Computed values

According to DFT-r2SCAN, cubic ordered Mg0.75Hg0.25S in P-43m has a volume of 23.4 Å³/atom.
According to DFT-r2SCAN, rhombohedral Mg1 Si5 Sn18 Zr30 in R-3m has a volume of 21.4 Å³/atom.
According to r²SCAN+rVV10, tetragonal As32 Cd7 Ge8 Hf1 In16 in I-42m has a volume of 26.6 Å³/atom.
At the r²SCAN+rVV10 level, cubic As1 Ba1 Ir1 in P213 shows a volume of 24.7 Å³/atom.
According to r²SCAN+rVV10, triclinic Ag1 As7 In8 S32 in P1 has a volume of 25.2 Å³/atom.
At the r²SCAN+U level, orthorhombic Ba1 Np1 O4 in Pbcm shows a volume of 15.9 Å³/atom.
According to DFT-r2SCAN, tetragonal Ba3 Mn2 S6 in I4/mmm has a volume of 25.6 Å³/atom.
At the r²SCANh level, tetragonal Li1 S2 Tl1 Zn1 in I-4m2 shows a volume of 20.7 Å³/atom.
According to DFT-r2SCAN, hcp Ag in P63/mmc has a volume of 17.3 Å³/atom. Experimentally, it has a volume of 17.81 Å³/atom (diffraction).
At the DFT-HSE06 level, orthorhombic Ga1 N1 Sr2 in Cmcm shows a volume of 24.8 Å³/atom.
At the r²SCANh level, triclinic Ca32 N32 Sn1 Ti7 in P1 shows a volume of 15.7 Å³/atom.
According to DFT-r2SCAN, Cu2O(SeO3) in P21/c has a volume of 12.6 Å³/atom.